{"formula": "cubic YLiRb2I6", "sg": "Fm-3m, #225", "xc": "HSE06", "remark": "without LO-TO splitting", "highest zone-center phonon frequency [cm-1]": 188}
{"formula": "H4PbNCl3", "sg": "R3", "xc": "PBEsol", "lowest optical phonon at the zone centre (negative if imaginary) [cm⁻¹]": 60.86, "mean electronic relative permittivity": 3.641, "long-wavelength refractive index (mean over directions)": 1.908, "birefringence (extraordinary less ordinary index)": 0.099}
{"formula": "BaAgSO", "sg": "Pmmm", "xc": "r2SCAN", "volume [Å³/atom]": 22.1}
{"formula": "tetragonal CoLaGe3", "sg": "I4mm, #107", "xc": "optB88-vdW", "volume [Å³/atom]": 19.6, "experimental value": "volume = 18.67 Å³/atom (diffraction)"}